Calculations on iodine incorporated on the sulfur sublattice (next to 3 Sb) in SbNbS4 [#187] (1 in every 16 substituted) with r2SCAN+D3(BJ)-ATM+SOC (remark: doubtful: it includes the strain energy of another functional's geometry) yield a substitutional energy of -0.67 eV.
Calculations on ScInGeSiO7 [#1] with DFT (PBEsol) yield a lattice parameter a of 4.832 angstrom, a unit cell dimension b of 5.443 angstrom and a unit-cell parameter c of 5.448 angstrom.
With PET-OMat-S (machine-learned potential), we obtain for a neutral missing boron atom in boron nitride (BN) [#42] (24-atom supercell, B-rich conditions) (remark: doubtful: it includes the strain energy of another functional's geometry) an energy of formation of 9.90 eV.
Calculations on the InAlAsSb (11-20) surface [#160] (5.9-Å-thick slab) with DFT-LDA yield a N(E) within ~0.2 eV of EF of 0.382 states/eV per atom.
With SevenNet-l3i5+D3(BJ) (machine-learned potential), we obtain for the BaLiTeF (100) surface [#129] (8.9-Å-thick slab) a γ_surf of 0.67 J m⁻².
With HSE06@PBE, we obtain for the GaAl2As3 (11-20) surface [#156] (8.0-Å-thick slab) a theoretical Eg (direct) of 2.078 eV.
With DFT-LDA, we obtain for Hf3VO8 [Cm] a max. atomic spin moment ms of 0.695 Bohr magnetons.
Calculations on beta-Sn-type indium antimonide with DFT (PBEsol) yield a volume per atom of 26.8 Å³ per atom. When InSb (F-43m) is measured, the volume is 33.98 Å³/atom (diffraction).
Calculations on a sheet of GaTaTe4 [#10] (number of layers: 1) with DFT-LDA yield a N(E) within ~0.2 eV of EF of 0.398 states/eV per atom.
With r2SCANh, we obtain for niobium incorporated on the titanium sublattice in rutile titanium dioxide (1 in every 8 substituted) (remark: doubtful: the moment doesn't fit the electron count, so bands are partly filled on this k-mesh) a theoretical max. energy gap near EF of 2.740 eV, a theoretical occupied-unoccupied gap of 0.000 eV, a net spin magnetic moment per cell of 0.750 Bohr magnetons and a max. atomic spin moment ms of 0.120 Bohr magnetons. In experiments on undoped TiO2 (rutile, P42/mnm), the band gap is 3.05 eV (crystalline).
With PBE+D3(BJ), we obtain for a sheet of NbW2S5Se [#8] (number of layers: 1) a cleavage energy of 0.60 J m⁻².
Calculations on the BeTiCTe (11-20) surface [#160] (6.7-Å-thick slab) with DFT (PBEsol) (remark: doubtful: the cells may differ in a second way, such as a distortion that only some of them made, so their differences needn't come from the stated change) yield a conduction band minimum below the vacuum level of 4.01 eV.
With DFT (PBE), we obtain for a neutral aluminum-on-phosphorus antisite defect in Al2NP [#166] (supercell size: 28 atoms, reference: pure elements) (remark: doubtful: it includes the strain energy of another functional's geometry) an energy of formation of 1.05 eV.
Calculations on the Ru2PAs (010) surface [#31] (11.2-Å-thick slab) with DFT (PBEsol) yield an average nearest-neighbor distance ⟨dNN⟩ of 2.381 angstrom, a vertical distance between the film's topmost and bottommost nuclei of 10.49 angstrom and a shortest interatomic distance of 2.301 angstrom.
Calculations on a neutral missing nitrogen atom (site 2 of 6) in GaAlN2 [#8] (24-atom supercell) with DFT (PBEsol) yield an average outward breathing displacement of the defect's nearest neighbours of -0.076 angstrom and a maximum atomic displacement in the host lattice of 0.089 angstrom.
Calculations on a neutral missing zirconium atom in HfZrTiN3 [#156] (supercell size: 24 atoms, reference: pure elements) with DFT (PBEsol) yield an energy of formation of 3.15 eV.
With HSE06@PBE, we obtain for MgCdZnTe3 [P63mc] a theoretical Eg (direct) of 1.805 eV.
Calculations on the (10-10) surface of dhcp K [P63/mmc] (16.3 Å film) with PET-OMAD-S (machine-learned potential) yield a γ_surf of 0.07 J m⁻². Experiment gives K (Im-3m) a mean surface energy of 0.12 J/m².
Calculations on Rb2Hg7 [P-3m1] with optB86b-vdW yield a volume per atom of 30.9 Å³ per atom.
Calculations on the GeSi5 (11-20) surface [#156] (slab thickness 3.9 Å, H-passivated) with PW91 yield a theoretical energy gap of 2.17 eV.
With WC, we obtain for a (110) film of titanium aluminide (TiAl) (around 10 Å thick, {100} surface in the parent cubic setting, substitutional Ge on the outermost Al sites) a vacuum work function of 3.71 eV.
Calculations on a (11-20)-oriented surface of cadmium silicon phosphide (CdSiP2) [#160] (3.9-Å-thick slab) with DFT (PBEsol) yield a γ_surf of 0.34 J m⁻².
Calculations on the (11-20) surface of ZrNbN2 [P-6m2] (7.7 Å film) with DFT (PBE) yield a vacuum work function of 3.81 eV.
With EAM (force field), we obtain for Ni2Cu3Ag [Amm2] a polycrystalline transverse sound velocity of 1.825 km s⁻¹ and a Debye temperature from elastic constants of 262.8 K.